{"formula": "WFeP", "sg": "Pnma", "case": "(112) surface", "xc": "r²SCAN", "work function [eV]": 4.69}
{"formula": "HfO2: monoclinic HfO2 with 1 N, 1 Si and 1 H added, and 1 O removed, in charge state +2, structure adc380", "xc": "PBEsol", "energy relative to the starting structure [eV]": -0.36}
{"formula": "Ho2NiCuSb2", "sg": "P-4m2", "xc": "PBEsol", "cell volume per atom [Å³ per atom]": 20.6}
{"formula": "aluminum on the (110) surface of silicon", "xc": "PBE", "electron barrier height [eV]": 0.976, "W_sep [J/m2]": 2.13, "Fermi-level pinning factor S": 0.092, "lab value": "Al on Si: Schottky barrier for electrons = 0.68 eV (300 K, n-type)"}
{"formula": "GdIrSn", "sg": "P-62m", "case": "(0001) surface", "xc": "r²SCAN", "non-dissociative CH4 adsorption energy with the r2SCAN functional [eV]": -0.11}
{"formula": "SrS3", "sg": "P-421m", "xc": "r²SCAN+rVV10", "cell volume per atom [Å³ per atom]": 22.1}
{"formula": "Ir3Zn", "sg": "Pm-3m", "xc": "r²SCAN", "cell volume per atom [Å³ per atom]": 14.1}
{"formula": "La3AsS3", "sg": "Cc", "xc": "r²SCAN+rVV10", "E_form [eV/atom]": -2.35}
{"formula": "seligmannite PbCuAsS3", "xc": "r²SCAN+rVV10", "mass per unit volume [g cm⁻³]": 5.43, "energy relative to competing phases [meV/atom]": 12, "E_coh per atom [eV/atom]": 3.64, "lab value": "density = 5.41 g/cm³ (seligmannite, calculated from X-ray cell)"}
{"formula": "Sc2Ru", "sg": "I4/mcm", "case": "(110) surface", "xc": "PBE", "γ_surf [J/m2]": 1.37}
{"formula": "ReAl2", "sg": "I4/mmm", "xc": "r²SCAN", "cell volume per atom [Å³ per atom]": 14.3}
{"formula": "Fe2SbTe3", "sg": "Pm", "xc": "r²SCAN", "calculated band gap E_g [eV]": 0.00}
{"formula": "⅓ CH3 + ⅓ Cl + ⅓ H on Si(111) at +3% strain", "xc": "r²SCAN", "depth of the valence band maximum below the vacuum level [eV]": 4.83, "electron affinity energy [eV]": 4.28}
{"formula": "Li2SiS3", "sg": "Cmc21", "xc": "r²SCAN", "magnetic moment [μ_B/atom]": 0.00}
{"formula": "MgAu2S2", "sg": "P41212", "case": "P substituting for S (P_S)", "xc": "the study of a defect (r²SCAN, against HSE06's band edges, with one trapped carrier's self-interaction removed)", "defect formation energy at mid-gap under the most favorable growth conditions [eV]": 1.60}
{"formula": "TmCuTe2", "sg": "P3m1", "xc": "r²SCAN+rVV10", "cell volume per atom [Å³ per atom]": 27.0}
{"formula": "EuIr2As2", "sg": "P4/nmm", "xc": "r²SCAN", "cell volume per atom [Å³ per atom]": 18.3}
{"formula": "TiN-gated HfO2/SiO2 (2.9 nm/0.4 nm) dielectric stack with 1 Al plus 1 Y on cap-plane sites and 1 Pt on contact-plane sites", "xc": "PBEsol rigid separation", "W_sep [J/m2]": 7.25}
{"formula": "CdCl2", "sg": "P-3m1", "xc": "r²SCAN+rVV10", "cell volume per atom [Å³ per atom]": 24.7, "lab value": "CdCl2 (R-3m): volume = 24.94 Å³/atom (diffraction)"}
{"formula": "K2Ag2Ca3Br10", "sg": "C2/m", "xc": "r²SCAN+rVV10", "cell volume per atom [Å³ per atom]": 30.4}
{"formula": "solid solution of 8 mol% ZnS in ZnSe, Na-doped at a level of 10^17 cm⁻³, grown under hydrogen (10^−1 bar, 775 °C, anion share 1) and thermally annealed at 500 °C", "xc": "r²SCAN", "remark": "hydrogen from H2 or its compound with the anion, whichever gives it the lower chemical potential; in holes, at the solubility limit", "log₁₀(doping limit/cm⁻³)": 17.71}
{"formula": "LaRh6ZnGe3", "sg": "P-6m2", "xc": "PBE", "magnetic moment [μ_B/atom]": 0.00}
{"formula": "W4TcP5", "sg": "Cm", "xc": "PBEsol", "E_form [eV/atom]": -0.51}
{"formula": "La3Ta2N6", "sg": "I4/mmm", "case": "(105) surface", "xc": "r²SCAN", "γ_surf [J/m2]": 1.67}
{"formula": "Li2RaBaH6", "sg": "Fm-3m", "xc": "r²SCAN", "cell volume per atom [Å³ per atom]": 13.4}
{"formula": "CaAl2ThO6", "sg": "Pmc21", "xc": "r²SCAN", "magnetic moment [μ_B/atom]": 0.00}
{"formula": "Rb8Nb2O9", "sg": "P-1", "xc": "r²SCAN", "mass per unit volume [g cm⁻³]": 3.88, "energy relative to competing phases [meV/atom]": 1, "E_coh per atom [eV/atom]": 4.49}
{"formula": "CsNaTe", "sg": "P4/nmm", "case": "H interstitial (H_i)", "xc": "the study of a defect (r²SCAN+rVV10, against HSE06's band edges)", "defect formation energy at mid-gap under the most favorable growth conditions [eV]": 2.10}
{"formula": "ZnTe:P ([P] = 10^18.8 cm⁻³, growth temperature 1000 °C, anion share 0.3)", "xc": "HSE (33% exact exchange) defect energies in mass action", "log10 p (cm^-3)": 18.80, "log10 of the compensating charge density in cm⁻³": 15.98}
{"formula": "Pd3ThTe4", "sg": "Pm-3n", "case": "(310) surface", "xc": "r²SCAN+rVV10", "γ_surf [J/m2]": 0.60}
{"formula": "zinc-blende BP", "sg": "F-43m", "xc": "HSE06", "calculated minimum direct energy gap [eV]": 4.34, "lab value": "BP (F-43m): smallest direct gap = 4.25 eV (film, photo- and electroreflectance)"}
{"formula": "K7LiSc8Cl16F16", "sg": "Fmm2", "xc": "HSE06", "mass per unit volume [g cm⁻³]": 2.30}